Li₃IrO₄ in Cmmm / vdW-DF2 (remark: not the ground state) / formation energy -1.91 eV/atom
NaCl-type gallium(II) telluride / DFT (PBEsol) (remark: without LO-TO splitting) / highest optical phonon frequency at Γ 91 1/cm; vs experiment: GaTe (monoclinic, C2/m): highest zone-centre phonon 283.8 cm⁻¹ (angle-resolved polarized Raman)
TaNiGe in Pnma / hybrid DFT (HSE06) / average DOS within approximately ±0.4 eV of the Fermi level 0.356 states/eV per atom
CsCd₄P₃ in P4/mmm / DFT (PBEsol) / min. optical phonon freq. at Γ (imag. as negative) 38.36 1/cm / lattice thermal conductivity at 300 K, averaged over x, y and z 1.125 W/(m K) / lattice thermal conductivity perpendicular to the c axis at 300 K 1.475 W/(m K) / phonon thermal conductivity along the c-axis at 300 K 0.426 W/(m K) / lattice thermal conductivity (κ_xx + κ_yy + κ_zz)/3 at 300 K with one isotope per element 1.130 W/(m K)
Mg2CdTeO6 in R3 / SevenNet-l3i5+D3(BJ) (machine-learned potential) (remark: without LO-TO splitting) / highest optical phonon frequency at Γ 684 1/cm
Sr3Ca3GeO8 in C2/m, -1.5% biaxial strain in the (001) plane / hybrid DFT (HSE06) / theoretical E_g 3.57 eV
TiAg₃ in P6₃/mmc, -1% biaxial strain in the (0001) plane / MACE-MPA-0 (machine-learned potential) / volume 17.3 Å³ per atom
L12 MnPt₃ in Pm-3m, +2% biaxial strain in the (111) plane, other dimensions held / DFT (PBEsol) / total magnetic moment per atom 1.06 Bohr magnetons per atom; vs experiment: unstrained MnPt3 (Cu3Au type, Pm-3m): saturation moment per atom 1.01 μB (0 K, ordered state)
antifluorite dimagnesium silicide, +1% biaxial strain in the (001) plane / hybrid DFT (HSE06) / density 1.977 g/cm^3 / avg. NN distance r_NN 2.756 Å / d_min(Mg–first shell) 2.756 Å / longest Mg–neighbour distance in the first coordination sphere 2.756 Å / ε_zz (z normal to the (001) plane) -0.373 %; vs experiment: unstrained Mg2Si (Fm-3m): density 2 g/cm³ (300 K, X-ray)
zinc-blende mercuric sulfide, +1% uniaxial strain along [001], other dimensions held / PET-MAD-S 1.6+D3(BJ) (machine-learned potential) / min. optical phonon freq. at Γ (imag. as negative) 151.8 1/cm
TiCo2Ge in Fm-3m, on the lattice of TiCo2Si / DFT (r2SCAN) / average DOS within approximately ±0.2 eV of the Fermi level 0.204 states/eV per atom / mean magnitude of the group velocity on the Fermi surface 4.269 10⁵ m/s / degree of spin polarisation around E_F 99.99 % / largest single-site spin moment (m_max) 1.147 μ_B
Y₂Si₃Al₃ in Pmmm / DFT (r2SCAN) / formation energy -0.31 eV/atom
hafnium mononitride in P6₃/mmc / RPA@r²SCAN / formation energy -1.75 eV/atom; vs experiment: HfN (B1, Fm-3m): formation enthalpy -88.2 kcal/mol (298 K)
Ag₂Bi₂O₂SSe in P4mm / DFT-LDA / directionally averaged hole effective mass (harmonic mean) 0.406 m_e
Y₂HfTiN₂O₄ in C2 / WC / formation energy -3.08 eV/atom
Hf₂ZrS₄Te₂ in P3m1, at 2 GPa / HSE06+D3(BJ) / theoretical E_g 0.00 eV